Simulation summary

Calculations on FeB2 [P213] with r2SCAN yield an atomic volume of 7.9 Å3/atom. When FeB2 (P6/mmm) is measured, the volume is 8.12 Å³/atom (diffraction).
With r2SCAN, we obtain for Sc3AlO6 [R3] a crystal density of 3.97 g/cm^3, a formation energy with respect to competing phases of 69 meV per atom and a cohesive energy per atom of 6.92 eV per atom.